nickel phosphorus trisulfide (C2/m, No. 12) ([100]–[010] shear strain: +4.5%) was studied in PBE+D3(BJ), where its reciprocal of the direction-averaged inverse hole effective mass equals 0.780 m₀, its maximum site-projected spin moment equals 1.077 μ_B, its E_strain equals 6.145 meV atom⁻¹ and its shear stress equals 2.467 GPa. Experimentally, unstrained NiPS3 (monoclinic layered honeycomb, C2/m) has an ordered moment of 1.05 μB (for Ni, quoted from earlier experiment).
Within DFT-LDA, AgCo (Pm-3m, No. 221) is found to have a magnetic moment per atom of 0.8 Bohr magnetons per atom.